Computed values

| compound | space group | theory | average volume per atom [Å³/atom] | measured |
|---|---|---|---|---|
| CrMoN2 | Pmm2 | GGA-PBEsol | 8.9 | - |
| LiZn | #166 | PET-OMat-S (machine-learned potential) | 15.3 | LiZn (Fd-3m): volume = 15.14 Å³/atom (diffraction) |
| Sr2HfTiO6 | P4/m | MACE-MPA-0 (machine-learned potential) | 13.1 | - |
| HfC | P63mc | GGA-PBEsol | 14.3 | - |